{"formula": "α-lithium antimonide", "xc": "RPBE+D3", "calculated Eg (direct) [eV]": 2.039, "expt.": "Li3Sb (Fm-3m): smallest direct gap 3.1 eV (film, optical)"}
{"formula": "chalcopyrite silver aluminium selenide(110) surface", "case": "10.7 Å thick film", "xc": "HSE06 hybrid DFT", "calculated Eg (direct) [eV]": 2.662, "expt.": "bulk AgAlSe2 (I-42d): band gap 2.5 eV"}
{"formula": "thallium gallium diselenide(100) surface", "sg": "I4/mcm", "case": "15.6 Å thick film", "xc": "r2SCAN meta-GGA", "calculated Eg (direct) [eV]": 0.840}
{"formula": "stishovite (SiO2)", "sg": "P42/mnm", "case": "(100) surface, 6.3 Å film", "xc": "HSE06@PBE", "calculated Eg (direct) [eV]": 6.727, "expt.": "bulk SiO2 (P42/mnm): optical gap 8.75 eV (single crystal, 290 K, optical absorption threshold)"}
{"formula": "InGaSSe", "sg": "R3m", "case": "free-standing 2D crystal, 1L nanosheet", "xc": "HSE03", "calculated Eg (direct) [eV]": 2.057}
{"formula": "SnGe2STe2", "sg": "Cm", "xc": "PBE0@PBE", "calculated Eg (direct) [eV]": 1.449}
{"formula": "lead(II) sulfide", "case": "(001) thin film, thickness: approx. 12 Å", "xc": "rev-vdW-DF2", "calculated Eg (direct) [eV]": 1.276}
{"formula": "Ga2AlPAs2", "sg": "I-4m2", "xc": "r2SCAN meta-GGA", "calculated Eg (direct) [eV]": 1.835}
{"formula": "hexagonal cadmium sulphide(11-20) surface", "case": "4.2 Å thick film", "xc": "DFT (PBE)", "calculated Eg (direct) [eV]": 2.345, "expt.": "bulk CdS (greenockite, P63mc): band gap 2.4 eV"}
{"formula": "SnGeBi4Te8", "sg": "C2/m", "case": "free-standing 2D crystal, 2-layer-thick film", "xc": "DFT-LDA", "calculated Eg (direct) [eV]": 0.608}
{"formula": "rock salt cesium chloride(001) surface", "case": "6.9 Å thick film", "xc": "vdW-DF-C09", "remark": "doubtful", "calculated Eg (direct) [eV]": 5.385, "expt.": "bulk CsCl (Pm-3m): band gap 8.2 eV"}
{"formula": "orthorhombic perovskite magnesium metagermanate", "xc": "HSE06@PBE", "calculated Eg (direct) [eV]": 4.596, "expt.": "MgGeO3 (Pbca): optical gap 5.68 eV (polycrystal, 295 K, diffuse reflectance)"}
{"formula": "zinc blende magnesium oxide(110) surface", "case": "9.8 Å thick film", "xc": "HSE06@PBE", "calculated Eg (direct) [eV]": 4.618, "expt.": "bulk MgO (Fm-3m): band gap 7.6 eV"}
{"formula": "ZnGeN2", "sg": "R3m", "case": "(11-20) surface, 9.7 Å film", "xc": "HSE06 hybrid DFT", "calculated Eg (direct) [eV]": 1.219, "expt.": "bulk ZnGeN2 (Pna21): band gap 3.3 eV (approximate value)"}
{"formula": "GaAl2PAs2(100) surface", "sg": "I-4m2", "case": "4.0 Å thick film", "xc": "HSE06@PBE", "calculated Eg (direct) [eV]": 2.714}
{"formula": "potassium phosphide(0001) surface", "sg": "P63/mmc", "case": "4.9 Å thick film", "xc": "PBE0@PBE", "calculated Eg (direct) [eV]": 1.669}